Computed values

Experiment gives GaSb (F-43m) a highest zone-centre phonon of 226 cm⁻¹ (by Raman scattering, on a bulk sample). Within PBE+D4, gallium antimonide (GaSb) ((110) plane strained biaxially by +2.4%, remaining dimensions unchanged) (remark: doubtful: the pseudopotential, basis or grid may have caused an error; without LO-TO splitting) is found to have a maximum zone-center phonon frequency (no LO-TO splitting) of 217 1/cm.

Within PET-OMat-S (machine-learned potential), B2NSb (P3m1) is found to have an average volume per atom of 12.0 Å3/atom.

Experiment gives Si0.5Ge0.5 (diamond-type random alloy, Fd-3m) a highest zone-centre phonon of 490 cm⁻¹ (film, 300 K, Raman scattering). Within PET-OMat-S (machine-learned potential), ordered Si0.5Ge0.5 (Cm) (remark: without LO-TO splitting) is found to have a maximum zone-center phonon frequency (no LO-TO splitting) of 467 1/cm.

Within PBEsol, AuCu3O2 (R-3m) is found to have a formation energy of -0.23 eV/atom.

cubic LaCuO3 (P4/mmm starting geometry) was studied in WC (remark: doubtful: it includes the strain energy of another functional's geometry), where its relative energy E_rel (reference: R-3c structure) equals 18.30 meV per atom.

Within PBEsol, ordered Hf0.25Zr0.75S2 (Amm2) is found to have a computed smallest direct gap of 0.836 eV.

Within PW91, Tl4V2O7 (P-3m1) (-1% uniaxial strain along [1-100]) (remark: doubtful) is found to have a m_e* of 1.26 mₑ.

GaIn2N2As (P3m1) was studied in LDA, where its formation energy equals -0.18 eV/atom.

ordered MoSSe0.25Te0.75 (Cm) (ε_biax = -0.8% in the (100) plane) was studied in PBE+D3(BJ), where its computed smallest direct gap equals 0.678 eV.

ordered In0.75Ga0.25Se (P3m1) ([0001] axis strained uniaxially by +1%) was studied in PBE+D3, where its m_e* equals 0.08 mₑ.

Within PBEsol+D3(BJ), cesium silver antimony chloride double perovskite is found to have a hole effective mass (harmonic mean over directions) of 0.337 mₑ.

Within PBEsol, a sheet of Sb2Te3 is found to have an E_vac − E_VBM of 4.86 eV.

InB5As6 (Amm2) was studied in GFN1-xTB (tight binding) (remark: doubtful: it relaxed to a cell whose proportions differ from the given one's by over 8%), where its average volume per atom equals 17.5 Å3/atom.

When unstrained AlCu (body-centered orthorhombic) is measured, the band gap is 0 eV (metallic, no gap). Within PBE, AlCu (P4/mmm) ([110] axis strained uniaxially by -2.25%) is found to have a computed energy band gap of 0.00 eV.

WCr3O8 (Cmmm) (+0.8% biaxial strain in the (001) plane) was studied in PBEsol, where its average volume per atom equals 10.1 Å3/atom.

Measurements on Ru (hexagonal, P63/mmc) find a bulk modulus of 321 GPa. face-centered cubic ruthenium metal was studied in PBEsol, where its bulk modulus B_0 equals 343 GPa.

ZrVN2 (R-3m) (pressure: 6 GPa) was studied in BLYP, where its computed energy band gap equals 0.00 eV.

Within PBEsol, ordered Ga0.5Al0.5P0.75As0.25 (Amm2) (+3.6% shear, axes [001] and [010]) (remark: doubtful) is found to have an average ε_∞ of 9.951 and a static refractive index n(0) averaged over directions of 3.155.

Within LDA, HfNbCN (P4/mmm) is found to have a formation energy of -1.38 eV/atom.

Within PBEsol, KAlZr2O6 (Amm2) is found to have an average volume per atom of 18.0 Å3/atom.

Within GFN1-xTB (tight binding), R8 germanium (ε_biax = +1.6% in the (0001) plane) is found to have an E(ε) − E(0) of 4.187 meV per atom and an average in-plane stress (σ_xx + σ_yy)/2 (tensile > 0) of 1.863 GPa.

Within PBE+U, VFeO3 (R-3) is found to have a formation energy of -2.12 eV/atom.

Within PBE, Nb4CN3 (Pm-3m) (remark: doubtful: it includes the strain energy of another functional's geometry) is found to have a formation energy of -0.90 eV/atom.

Within PBE, ordered AlSb0.5As0.5 (P-4m2) (remark: doubtful) is found to have a low-frequency dielectric constant of 12.9.